Computed values

With PBEsol, we obtain for Co₂LaGe₂ [I4/mmm, No. 139] a density of states within about 0.4 eV of the Fermi level of 0.837 states/eV per atom.
Calculations on cinnabar-type mercury telluride(101̄0) surface (13.7 Å film) with PBE yield a mean distance to the nearest neighbour of 2.748 Å, a distance between the film's outermost nuclei of 13.33 Å and a shortest distance between two atoms of 2.688 Å.
With LDA, we obtain for WRbO₃ [Pm3̄m, No. 221] a calculated band gap of 0.00 eV.
Calculations on manganese phosphide [Pnma, No. 62] with PBEsol yield a density of states within about 0.2 eV of the Fermi level of 0.613 states/eV per atom, a spin polarisation near the Fermi level of -26.51 % and a largest spin moment on one atom of 1.308 μB. In experiments on it, the ordered moment is 1.29 μB (for Mn, roughly, in the ferromagnetic phase).